Simulation summary

MoSn3 (P42/mnm) by DFT (PBEsol) -> density 7.98 g/cm³, energy above competing phases 49 meV/atom, states at Fermi level 0.45 per eV per atom
(112) Sc3Ag2Zn2 surface (I4mm) by r2SCAN meta-GGA -> surface energy 1.36 J/m2
(20-1) KTaW2Te3 surface (P21/m) by r2SCAN+rVV10 -> work function 4.48 eV
(11-3) Tl7Sc9O24 surface (P-1) by r2SCAN meta-GGA -> surface energy 0.84 J/m2
ilmenite-type NiMnO3 by HSE06 hybrid DFT -> calculated band gap 3.39 eV; vs lab value: NiMnO3 (rhombohedral, R-3): band gap 2.2 eV (nanostructure, UV-visible absorption)
(100) Nd3AlBr3 surface (Pm-3m) by r2SCAN meta-GGA (remark: on the Nd2AlBr side of (100), nearest to Al and Nd) -> barrier to splitting gaseous H2 in r2SCAN 0.34 eV, barrier to splitting adsorbed H2 in r2SCAN 0.61 eV, transition-state energy for splitting H2 in r2SCAN 0.34 eV, energy of H2's fragments side by side in r2SCAN -0.03 eV
(110) K2PdSi5S12 surface (I4/mcm) by r2SCAN meta-GGA -> surface energy 0.09 J/m2
BeGa2SnP4 (I-4) by HSE06 hybrid DFT -> calculated least direct gap 2.11 eV
CaMgS2 (R-3m), start: r²SCAN by GW (G0W0@r2SCAN) -> calculated band gap 4.77 eV
MgGa2SnN4 (I-42m), (111) surface by r2SCAN meta-GGA (remark: may be polar) -> surface energy 2.25 J/m2
(01-18) KY3Te4 surface (R-3m) by r2SCAN+rVV10 -> surface energy 0.44 J/m2
HfSiAs (P4/nmm), (001) surface by the study of adsorption in HSE06 (starting from r2SCAN's structures) -> adsorption energy of H by HSE06 -0.45 eV, adsorption energy of OH by HSE06 0.23 eV, adsorption energy of H less that of OH by HSE06 -0.68 eV
ThN2 (C2/m) by r2SCAN meta-GGA -> density 9.13 g/cm³, cohesive energy 6.58 eV/atom
Na4Se2S (P42/mcm) by r2SCAN meta-GGA -> density 2.88 g/cm³, cohesive energy 2.77 eV/atom
HfTi2N3 (C2/m), compare: mixture by BEEF-vdW against the same mixture relaxed again -> energy in BEEF-vdW above the mixture of its competing phases 29 meV per atom
Na2MgCl4 (Fd-3m) by r2SCAN+rVV10 -> formation energy -2.15 eV/atom
(111) MoO2 surface (Pbcn) by r2SCAN+U -> surface energy 1.24 J/m2
Sr3(AsO4)2 (R-3m) by r2SCAN meta-GGA -> formation energy -2.52 eV/atom; vs lab value: formation enthalpy -2.671 eV/atom (single crystal, 298 K)
Ag2InGaO4 (P-3m1) by the study of doping limits (r2SCAN, against HSE06's band edges) -> p-type doping limit above the valence-band top -0.42 eV
CoNi6Ge (Fm-3m), (331) surface by r2SCAN meta-GGA -> surface energy 2.25 J/m2
CaTh(AsO4)2 (I-4) by r2SCAN meta-GGA -> formation energy -2.55 eV/atom
Li3In3Rh4F24 (R-3) by DFT (PBEsol) -> formation energy -2.08 eV/atom
Mg5Zn2O7 (C2/m) by HSE06 hybrid DFT -> calculated least direct gap 5.34 eV, energy above competing phases 34 meV/atom
SrAl2S4 (C2/c) by r2SCAN meta-GGA -> volume 25.4 Å³/atom